compound; space group; system; theory; average volume per atom [A^3/atom]; experimental value
BiSbSeTe2; Imm2, orthorhombic; -; MACE-MPA-0 (machine-learned potential); 31.7; -
GdZn2Ge; Pnma, orthorhombic; -; PBE+U; 19.8; -
A7 elemental antimony; -; (0001)-plane biaxial strain: +1.2%; PET-OMat-S (machine-learned potential); 32.3; unstrained Sb (R-3m): volume = 29.96 Å³/atom (4 K, diffraction)
MnCoNi6; P4/mmm, tetragonal; uniaxial [001] strain of -1.5%; MEAM (force field); 11.1; -
Zr3O; R-3c; -; PBEsol; 17.4; volume = 17.83 Å³/atom (diffraction)
TaTiW2; Pmmm, orthorhombic; -; PET-MAD-S 1.6 (machine-learned potential); 16.5; -
HfTaNb2N4; P4/mmm, tetragonal; -; PBEsol; 10.7; -
ZrCd2; Fd-3m; -; PW91; 21.4; -
Ta2AsP; P-6m2, hexagonal; uniaxial [11-20] strain of +3%; PBE; 16.9; -
Li5Cl4Br; Immm, orthorhombic; under an applied pressure of 5 GPa; PET-OMAD-S (machine-learned potential); 15.1; -
Ti2P; P-62m; -; PBEsol; 14.3; -
Pt2AgZn; Pmmm, orthorhombic; (100)-plane biaxial strain: -1%; PET-MAD-S 1.6 (machine-learned potential); 15.2; -
CdAuSb; P4/nmm, tetragonal; -; LDA; 23.8; -
cubic perovskite CaHfO3; Pm-3m; -; r2SCAN; 13.5; -
TiWO5; Pmn2_1, orthorhombic; -; PBEsol; 13.1; -
Nb4TaN5; I4/mmm, tetragonal; -; PBE; 10.8; -